Calculated properties

In the lab, Mo (Im-3m) shows a volume of 15.58 Å³/atom (diffraction). Calculations on bcc Mo (initial structure: BCC) with DFT (PBEsol) yield a volume of 15.3 Å³/atom. With PET-OMAD-S (machine-learned potential), we obtain for WTaAl6 [C2/m] a formation energy of -0.22 eV/atom. With DFT (PBE), we obtain for monoclinic Sc₂Cr₁₇C₂ [C2/m] a volume of 12.4 Å³/atom. With DFT (PBEsol), we obtain for trigonal Sn₂PbTe₃ [P3̄m1] a formation energy of -0.34 eV/atom. Calculations on rhombohedral Sn₃PtS₈ [R3̄m] with HSE06@PBE (remark: doubtful: the step to a band edge, which was taken from another method's bands, may not hold here) yield a calculated band gap of 1.79 eV. With r2SCAN meta-GGA, we obtain for monoclinic ordered PtPdGe₀.₅Si₀.₅ [Cm] ([010] axis strained uniaxially by +2.4%) a calculated band gap of 0.00 eV. Calculations on hexagonal ordered Cd₀.₅Hg₀.₅S [P6̄m2] with rVV10 (remark: without LO-TO splitting) yield a highest zone-center phonon frequency of 268 cm-1. Calculations on tetragonal ordered Sn₀.₅Ge₀.₅Se₂ [I4̄] (ε_biax = +1.5% in the (001) plane) with MS2 yield a mean electron effective mass of 0.31 m_e. With DFT (PBEsol), we obtain for orthorhombic Mn₂SeSO₈ [Amm2] (↑↓↑↓ spin stacking of (100) planes) a volume of 12.5 Å³/atom. With PET-OMAD-S (machine-learned potential), we obtain for Ge2SiN4 [R3m] a volume of 9.4 Å³/atom. Calculations on orthorhombic GdNi [Cmcm] ([001] axis strained uniaxially by -1.2%) with DFT (PBE) yield a density of states within about 0.2 eV of the Fermi level of 0.795 states/eV per atom, a mean Fermi velocity of 3.683 10⁵ m/s, a spin polarisation near the Fermi level of -0.02 %, a largest spin moment on one atom of 6.853 μB, an energy relative to the unstrained cell of 0.339 meV/atom and a uniaxial stress, positive in tension of -0.472 GPa. Experimentally, Zr3N4 (amorphous) has a static permittivity of 36 (film, grown by atomic layer deposition). With DFT (PBEsol), we obtain for cubic Zr₃N₄ [I4̄3d] a static dielectric constant of 18.8.